* silver copper sulfide in Cmcm, +2.4% uniaxial strain along [100], other dimensions held: r2SCAN meta-GGA strain energy per atom 3.539 meV per atom, axial stress under uniaxial loading (tensile positive) 2.758 GPa
* yttrium tantalate in P-4m2, at 4.5 GPa: DFT (PBEsol) dilatation ΔV/V -2.236 %
* CaF2-type platinum dialuminide: revPBE average volume per atom 18 A^3/atom; vs observed: volume = 17.20 Å³/atom (diffraction)
* zinc metastannate in Cm: MACE-MPA-0 (machine-learned potential) lowest optical phonon frequency at Γ (imaginary shown as negative) 66.18 cm⁻¹
* ordered Mg0.5Zn0.5O in Pmn21, -2.4% uniaxial strain along [001]: rigid-ion Morse (force field) lowest optical phonon frequency at Γ (imaginary shown as negative) 68.56 cm⁻¹
* MgScGaSnN4 in Pm, +3.6% biaxial strain in the (100) plane: DFT (PBE) average volume per atom 14 A^3/atom
* Sr2MgIrO6 in Fm-3m, -2.4% biaxial strain in the (001) plane: DFT (PBE) (remark: not the ground state) density of electronic states g(E) within roughly 0.2 eV on either side of the Fermi level 0.509 states/eV per atom, spin polarization near the Fermi level 1.05 %, maximum local spin moment 0.652 μ_B, mean in-plane normal stress in the tension-positive convention -6.910 GPa
* PtSi4 in P4/nbm, -4.5% uniaxial strain along [100]: r2SCAN meta-GGA (remark: doubtful: the k-mesh, or the interpolation on it, may be too coarse) density of electronic states g(E) within roughly 0.2 eV on either side of the Fermi level 0.278 states/eV per atom
* Na3WN3 in Cc, +1% biaxial strain in the (010) plane: DFT (PBE) strain energy per atom 0.766 meV per atom, mean in-plane normal stress in the tension-positive convention 0.841 GPa
* AgLiTa2O6 in Cmmm, at 12 GPa: SCAN m_h* (harmonic average over directions) 0.832 m_e
* titanium orthosilicate in C2, +2% biaxial strain in the (001) plane, other dimensions held: DFT (PBEsol) (remark: doubtful) m_h* (harmonic average over directions) 1.769 m_e, strain energy per atom 12.80 meV per atom
* Pb2SnTiO6 in P4/mmm: DFT (PBE) average electron effective mass 0.30 m_e
* CdI2-type hafnium diselenide: r2SCAN meta-GGA theoretical minimum direct energy gap 1.704 eV; vs observed: smallest direct gap = 2.02 eV (1T, reflectivity)
* AgNiCu2 in R-3m: DFT (PBEsol) mass density 9.716 g/cm3, mean nearest-neighbour (NN) spacing 2.505 angstrom, lattice constant a 2.625 angstrom, c-axis length 25.23 angstrom, average of the 12 shortest interatomic distances from the Ag site 2.673 angstrom
* NaCl-type protactinium monocarbide: DFT (PBEsol) (remark: without LO-TO splitting) highest-frequency Γ mode without LO–TO splitting 389 cm⁻¹
* ZrGeO4 in P-4m2: GW (G0W0 from PBE) theoretical minimum direct energy gap 1.849 eV
* Ni3Sn2Sb2 in C2/m, -3% uniaxial strain along [001]: DFT-LDA longest Ni–X distance (X = first-shell neighbor) 2.819 angstrom, average transverse strain 1.032 %
* ordered AlP0.5Sb0.5 in P3m1: DFT (PBEsol) theoretical minimum direct energy gap 0.229 eV
* TaV4WC6 in P-6, +1.6% biaxial strain in the (0001) plane: PET-OMat-S (machine-learned potential) strain energy per atom 9.262 meV per atom, mean in-plane normal stress in the tension-positive convention 9.279 GPa
* FeCoNi2 in Pmma: PET-OMat-S (machine-learned potential) (remark: without LO-TO splitting) highest-frequency Γ mode without LO–TO splitting 278 cm⁻¹
* V3Mn3Sn2 in Pm, +2% uniaxial strain along [010]: DFT (PBEsol) (remark: doubtful) lattice constant a 5.318 angstrom, b 4.348 angstrom, c-axis length 5.390 angstrom, mass density 8.149 g/cm3, mean nearest-neighbour (NN) spacing 2.413 angstrom, distance from vanadium to the closest atom in its first coordination shell 2.261 angstrom
* NaH6TeO6F in R3: r2SCAN meta-GGA theoretical minimum direct energy gap 4.261 eV
* Co3Ni2Cu3Al8 in Pmm2, at 10 GPa: SevenNet-0 (machine-learned potential) average volume per atom 12 A^3/atom
* CdBe3SSe3 in R3m: DFT (PBE) average electron effective mass 0.28 m_e
* Pt in Fm-3m: r2SCAN meta-GGA C44 53.76 GPa, VRH Poisson's ratio 0.415, v_L (polycrystal) 4.001 km/s, aggregate shear-wave velocity V_S 1.521 km/s, elastic-constant Debye temperature T_D 206.8 K; vs observed: C44 = 76.5 GPa (fcc), Poisson's ratio = 0.39, longitudinal speed of sound = 4.15 km/s, transverse speed of sound = 1.67 km/s (298 K), Debye temperature = 240 K (compiled low-temperature limit)
* In3As2Sb in Cm: DFT (PBEsol) formation energy per atom -0.1 eV/atom
* WTeO6 in R-3, +1% biaxial strain in the (0001) plane: HSE06@PBE theoretical energy band gap 3.0 eV
* Sn3Si5 in R3m, +0.8% biaxial strain in the (0001) plane: DFT-LDA average volume per atom 25 A^3/atom
* GaBAs2 in R3m, -1% biaxial strain in the (10-10) plane: DFT (PBEsol) (remark: without LO-TO splitting) highest-frequency Γ mode without LO–TO splitting 653 cm⁻¹
* PbSrTi2O6 in Fm-3m: SevenNet-0 (machine-learned potential) average volume per atom 12 A^3/atom
* WCrO6 in P4212: DFT (PBEsol) formation energy per atom -1.8 eV/atom
* tetragonal BaTiO3 in P4mm, +2% biaxial strain in the (001) plane, other dimensions held: PET-OMat-S (machine-learned potential) strain energy per atom 11.36 meV per atom, mean in-plane normal stress in the tension-positive convention 6.379 GPa